First-principles data

With r2SCAN+U, we obtain for VCu3O6 (Cmc2_1) (remark: without LO-TO splitting) a top zone-centre optical mode of 961 cm^-1.
Calculations on AlHg4Tl2Cl9 (P1) with HSEsol (remark: without LO-TO splitting) yield a top zone-centre optical mode of 507 cm^-1.
With HSEsol, we obtain for AsP4 (Cmc2_1) (remark: without LO-TO splitting) a top zone-centre optical mode of 499 cm^-1.
With r2SCANh, we obtain for SrZnC2N4 (Ccce) (remark: without LO-TO splitting) a top zone-centre optical mode of 2129 cm^-1.
Calculations on bismuth nickel oxide (P-1) with r2SCAN+U (remark: without LO-TO splitting) yield a top zone-centre optical mode of 559 cm^-1.
With HSEsol, we obtain for Si6AsH3 (Cmc21) (remark: without LO-TO splitting) a top zone-centre optical mode of 2271 cm^-1.
With r2SCANh, we obtain for Ti4Hg2LaNaO12 (Imm2) (remark: without LO-TO splitting) a top zone-centre optical mode of 804 cm^-1.
With r2SCANh, we obtain for Al3Ga2P3Se3 (Pmc2_1) (remark: without LO-TO splitting) a top zone-centre optical mode of 447 cm^-1.
Calculations on InGeSiP (Cc) with r2SCAN+rVV10 (remark: without LO-TO splitting) yield a top zone-centre optical mode of 444 cm^-1.
With r2SCANh, we obtain for KHI2 (Pnnm) (remark: without LO-TO splitting) a top zone-centre optical mode of 840 cm^-1.
Calculations on Ti3Sr2O8 (Cmm2) with r2SCAN (remark: without LO-TO splitting) yield a top zone-centre optical mode of 780 cm^-1.
Experimentally, TiO2 (I41/amd) has a highest zone-centre phonon of 639 cm⁻¹ (anatase, powder, Raman). Calculations on anatase titanium(IV) oxide with HSE06 (remark: without LO-TO splitting) yield a top zone-centre optical mode of 639 cm^-1.
With r2SCAN, we obtain for Ti2Sc6O13 (Amm2) (remark: without LO-TO splitting) a top zone-centre optical mode of 727 cm^-1.
With r2SCAN, we obtain for InTl3Sb2Te2Se4 (P2/m) (remark: without LO-TO splitting) a top zone-centre optical mode of 221 cm^-1.
With HSEsol, we obtain for HgBe3Te4 (I-42m) (remark: without LO-TO splitting) a top zone-centre optical mode of 511 cm^-1.
Calculations on TaHfO3N (P2_1) with r2SCANh (remark: without LO-TO splitting) yield a top zone-centre optical mode of 827 cm^-1.
When BaZrO3 (Pm-3m) is measured, the highest zone-centre phonon is 516 cm⁻¹ (cubic perovskite, single crystal, infrared reflectivity with Kramers-Kronig analysis). Calculations on cubic BaZrO3 (Pm-3m) with HSEsol (remark: without LO-TO splitting) yield a top zone-centre optical mode of 519 cm^-1.
Calculations on YBa2Sb3Te8 (P2_1/m) with r2SCAN+rVV10 (remark: without LO-TO splitting) yield a top zone-centre optical mode of 180 cm^-1.
Calculations on TiAlLiO4 (Pnma) with r2SCANh (remark: without LO-TO splitting) yield a top zone-centre optical mode of 849 cm^-1.
With HSE06, we obtain for Mg2Mo3O8 (P63mc) (remark: without LO-TO splitting) a top zone-centre optical mode of 875 cm^-1.
Calculations on BaO3 (Aea2) with r2SCAN (remark: without LO-TO splitting) yield a top zone-centre optical mode of 916 cm^-1.
With r2SCAN+rVV10, we obtain for MgMnS2 (Pmn21) (remark: without LO-TO splitting) a top zone-centre optical mode of 371 cm^-1.
With r2SCAN, we obtain for V2Nb3Al10Li5N20 (P2_1) (remark: without LO-TO splitting) a top zone-centre optical mode of 923 cm^-1.
Calculations on AgLaO2 (R-3m) with r2SCANh (remark: without LO-TO splitting) yield a top zone-centre optical mode of 580 cm^-1.